Calculated properties

Compound	Symmetry	Method	V/N [Å^3/atom]	experiment
ZrMoP2	Imm2	r2SCAN	16.4	-
HfInCuO4	R3m	r2SCAN	14.5	-
Pb2RbSbTe	R3m	r²SCAN+rVV10	37.4	-
K2Sr2Pt	R-3m	r²SCAN+rVV10	50.5	-
VCdRbSe4	I-4	r²SCAN+rVV10	29.3	-
HgICl	Pmc21	r²SCAN+rVV10	32.9	-
NiSb2	Pa-3	r2SCAN	20.6	NiSb2 (Pnnm): volume 20.95 Å³/atom (diffraction)
TiAu2Cd	Fm-3m	PBEsol	17.2	-